Calculated properties

| formula | symmetry | system | functional | remark | calculated minimum vertical gap between the valence and conduction bands [eV] | expt. |
|---|---|---|---|---|---|---|
| ZnMn2O4 | I41/amd | - | B3LYP | - | 3.44 | band gap = 1.7 eV (spinel, p-type) |
| LBO (LiB3O5) | Pna21 | on the r2SCAN structure | QSGW | - | 11.60 | band gap = 7.78 eV (298 K, direct) |
| RbInS₂ | C2/c, No. 15 | structure from r2SCAN with the rVV10 vdW correction | r2SCAN0 | - | 4.25 | - |
| rock-salt germanium telluride | - | - | HSE06, corrected for spin-orbit coupling | - | 0.30 | - |
| AgAsSe₂ | R3̄m, No. 166 | at the r2SCAN geometry | PBE0 | - | 1.74 | AgAsSe2 (rocksalt (B1), Fm-3m): band gap = 0.9 eV |
| orthorhombic germanium disulfide | - | - | HSE06 | it relaxed far from the starting structure | 3.60 | - |
| nickel phosphorus trisulfide | C2/m, No. 12 | structure from r2SCAN with the rVV10 vdW correction | CAM-B3LYP | - | 5.88 | band gap = 1.6 eV (monoclinic, approximate) |
| defect chalcopyrite cadmium indium telluride | I4̄, No. 82 | - | optB88-vdW | - | 0.69 | smallest direct gap = 1.25 eV (293 K, unpolarized, optical absorption) |
| BaLa₂In₂S₇ | Pbam, No. 55 | - | HSEsol | - | 2.08 | - |
| K₂ZnSn₂Se₆ | P4/ncc, No. 130 | structure from r2SCAN with the rVV10 vdW correction | r2SCAN with spin-orbit coupling | - | 1.85 | - |
| sulvanite copper niobium sulfide | - | - | r2SCAN-L | - | 2.12 | - |
| orthorhombic zinc silicon nitride | Pna2₁, No. 33 | at the r2SCAN geometry | evGW0 | - | 5.80 | - |
| In(OH)3 | R-3 | - | HSE06+D3 | - | 4.88 | In(OH)3 (Im-3): band gap = 5.15 eV |
| Tl₂TeBr₆ | P4/mnc, No. 128 | structure from r2SCAN with the rVV10 vdW correction | HSE06 | - | 2.84 | optical gap = 2.06 eV (optical) |
| iseite (Mn₂Mo₃O₈) | - | - | r2SCAN0 | - | 3.70 | - |
| Na₃Sn₂ClF₆ | R3̄c, No. 167 | - | HSE06+D3 | - | 4.37 | - |